Simulation summary

formula	space group	case	functional	remark	result	experiment
NbPO5	P4/nmm	neutral O vacancy (next to 1 Nb), 28-atom cell	DFT (PBE)	-	net spin moment of the cell 2 μB; largest spin moment on one atom 1.330 μB	-
CSi7 (010)	Cm, monoclinic	slab thickness = 3.6 Å	DFT (PBEsol)	-	ionization energy 5.11 eV	-
Gd2BiO2 (101)	I4/mmm, tetragonal	slab thickness = 11.2 Å	MACE-MPA-0 (machine-learned potential)	-	surface energy 0.80 J/m²	-
InGaSbAs	R3m, rhombohedral	Pb substituting for In (Pb(In)), 1/7 substitution	DFT (r2SCAN)	-	lattice constant a 4.351 Å; lattice constant c 21.52 Å; mean distance from the doped site to its 4 nearest neighbours 2.821 Å; change in volume per atom 1.584 %	-
RuO2	P42/mnm	neutral B interstitial, 24-atom cell	DFT (PBEsol)	-	density of states within about 0.4 eV of the Fermi level 0.533 states/eV per atom	-
AlSe	C2/m, monoclinic	2D sheet, 2-layer	PBE0@PBE	-	calculated smallest direct gap 3.776 eV	-
C38-type MnAlGe (100)	-	slab thickness = 3.8 Å	DFT (PBEsol)	-	surface energy 1.65 J/m²	-
Si-XII (10-10)	-	slab thickness 8.9 Å, H-passivated	PET-OMat-S (machine-learned potential)	-	surface energy relative to the bulk and H2 molecules 0.013 J/m²	-
TiO2(B)	-	(001) face, slab thickness = 12.5 Å	DFT (r2SCAN)	-	surface energy 0.63 J/m²	TiO2 (rutile, P42/mnm): mean surface energy 2.2 J/m² (calorimetry)
Hf2S3Se	P3m1, trigonal	neutral Se vacancy (V(Se)), 24-atom simulation cell, with respect to the elemental phases	SCAN	doubtful: it includes the strain energy of another functional's geometry	formation energy 3.79 eV	-
Ga4Al4P7As	P3m1	neutral Al vacancy (site 2 of 4), 48-atom cell	PBEsol+D3(BJ)	-	largest spin moment on one atom 0.493 μB	-
ZrTi2N3 (10-10)	P-3m1, trigonal	slab thickness = 5.3 Å	PET-OMAD-S (machine-learned potential)	-	surface energy 3.04 J/m²	-
InTe	R3m, rhombohedral	2D sheet, layer count 1	vdW-DF-cx	-	hole mass (harmonic mean over directions) 2.841 m_e	-
Ga3Al3N5P	P3m1	-	DFT (r2SCAN)	-	density of states within about 0.4 eV of the Fermi level 0.040 states/eV per atom	-
In2Ga2P3As	Amm2, orthorhombic	-	DFT (PBEsol)	-	transverse speed of sound in a polycrystal 2.832 km/s; elastic Debye temperature 328.6 K	-
BiSb3Te6	Pm	-	PBE+D3	doubtful: the gap is so narrow that the bands may be crossed or inverted	calculated smallest direct gap 0.047 eV	BiSb3Te6 (alloy, R-3m): band gap 0.17 eV (FTIR absorption edge)
PtNiO4	C2/m, monoclinic	2D sheet, layer count 1	vdW-DF-C09	doubtful: it includes the strain energy of another functional's geometry	formation energy -0.67 eV per atom	-
SnGeSi2O8	P1, triclinic	Al substituting for Si (Al(Si)) (site 2 of 2), 1/4 substitution	DFT (r2SCAN)	-	net spin moment of the cell 1 μB; largest spin moment on one atom 0.339 μB	-
NiCu (110)	C2/m, monoclinic	slab thickness = 4.7 Å	DFT (r2SCAN)	-	density of states within about 0.2 eV of the Fermi level 0.809 states/eV per atom; spin polarisation near the Fermi level -52.74 %; largest spin moment on one atom 0.751 μB	-
SnPb5O8	P42212, tetragonal	-	DFT (PBEsol)	doubtful	hole mass (harmonic mean over directions) 1.168 m_e	-
TaIrTe4	Pmn21	sheet, 2 layers	PBE+D3(BJ)	-	work function 4.30 eV	-
Ti2CN	R-3m, rhombohedral	Pb substituting for Ti (Pb(Ti)) (next to 6 C), 25% Pb-doped	DFT (PBE)	-	density of states within about 0.4 eV of the Fermi level 0.184 states/eV per atom	-
CoAlO3 (0001)	R-3, rhombohedral	slab thickness = 12.9 Å	DFT (PBEsol)	-	surface energy 1.64 J/m²	-
Ba3SrMo4O16	P1, triclinic	neutral O vacancy (V(O)) (site 2 of 16), 24-atom simulation cell, with respect to the elemental phases	DFT (PBEsol)	-	formation energy 5.17 eV	-